First-principles data

With r2SCANh, we obtain for LiAlSi2O6 (space group C2/c) a volume per atom of 9.7 Å³ per atom. Experiment gives it a volume of 9.71 Å³/atom (54 K, diffraction).
With HSEsol, we obtain for tolbachite (CuCl2) (space group C2/m) a volume per atom of 23.1 Å³ per atom. In experiments on it, the volume is 21.92 Å³/atom (diffraction).
Calculations on zinc-blende ZnSe with BLYP yield a volume per atom of 24.9 Å³ per atom. Measurements on it find a volume of 22.55 Å³/atom (diffraction).
Calculations on cubic Tl3TaS4 (space group I-43m) with HSE06+D3 yield a volume per atom of 27.1 Å³ per atom. Measurements on Tl3TaS4 (I-43m) find a volume of 28.20 Å³/atom (diffraction).